DFT results

With v2-sregTM, we obtain for TiIr [Pm-3m] (remark: doubtful) a mean Fermi speed of 2.863 10⁵ m/s.
Calculations on tetragonal ZrNbAg₁₂Sb₂ [I4/mmm] with PBEsol yield a K_0 of 108 GPa.
With MACE-MPA-0 (machine-learned potential), we obtain for Ba2OsP2 [I4/mmm] a formation energy of -0.38 eV/atom.
Calculations on orthorhombic Ti₃TaNb₂GeSi₂ [Amm2] with r2SCAN yield a V/N of 16.0 Å3/atom.
With MACE-MPA-0 (machine-learned potential), we obtain for cubic MgScIr₄ [F4̄3m] (remark: without LO-TO splitting) a highest Γ-point phonon frequency of 239 cm-1.
With HSE06, we obtain for Ta3NbW2Cu2 [Pmm2] a V/N of 16.0 Å3/atom.
With PBEsol, we obtain for LuNi₂ Laves phase [Fd3̄m] a VRH shear modulus G of 62.63 GPa, an isotropic Young's modulus in the Voigt–Reuss–Hill (VRH) scheme of 164.5 GPa, a Poisson's ratio from the Hill-averaged bulk and shear moduli of 0.313, a polycrystalline longitudinal sound velocity of 4.476 km s⁻¹, a polycrystalline transverse sound velocity of 2.334 km s⁻¹ and a Debye temperature Θ_D from the average sound velocity of 322.0 K. Experimentally, LuNi2 (F-43m) has a Debye temperature of 278 K (polycrystal, calorimetric, Cp/T against T² below 4 K).
With r2SCAN, we obtain for orthorhombic WIr₅ [Amm2] (+1.2% (100) biaxial strain) a longest center-to-vertex distance in the W coordination polyhedron of 2.809 Å and a strain along the (100) plane normal of -0.791 %.
With r²SCAN+rVV10, we obtain for tetragonal La₂RhPt₃Pb₄ [P4̄m2] (remark: doubtful) a DOS within ~0.2 eV of E_F of 0.622 states/eV per atom.
Calculations on AgAlS2 [Amm2] with SOGGA yield a reflectivity R(λ = 589 nm) of 23.91 %, a refractive index n (λ = 589 nm) of 2.895, a k (589 nm) of 0.223, a refractive index n (λ = 193 nm) of 2.318 and a k (193 nm) of 1.883. As measured, AgAlS2 (chalcopyrite, I-42d) has a refractive index of 2.3.
Calculations on trigonal Au₅In₂Sn₂ [P3̄m1] (at 0.5 gigapascals) with LDA (remark: doubtful: it relaxed to a cell whose proportions differ from the given one's by over 8%) yield a DOS within ~0.2 eV of E_F of 0.302 states/eV per atom.
Calculations on hexagonal InGaO₃ [P6₁] with HSE06 yield a calculated min. direct gap of 3.655 eV. Experimentally, InGaO3 (β-Ga2O3 type, C2/m) has a band gap of 3.3 eV (approximate).
With PET-OMat-S (machine-learned potential), we obtain for monoclinic HfNbCoSi₂ [C2/m] (-1.5% (010) biaxial strain) a strain energy per atom of 6.090 meV/atom and a mean in-plane normal stress in the tension-positive convention of -4.396 GPa.
With PBEsol, we obtain for K3TeO3F3 [R3] (+3% biaxial strain in the (0001) plane) an average electron effective mass of 0.77 m0.
With r2SCAN, we obtain for tetragonal ordered Zr₀.₅Ti₀.₅Co [P4/mmm] (ordered, space group P4/mmm, 33% unlike pairs) (remark: doubtful: the cells may be in different spin or electronic states, so their differences needn't come from the stated change) a V/N of 14.2 Å3/atom.
Calculations on hexagonal NaNbS₂ [P6̄m2] with HSE06 yield a V/N of 17.7 Å3/atom. In the lab, NaNbS2 (P63/mmc) shows a volume of 17.81 Å³/atom (diffraction).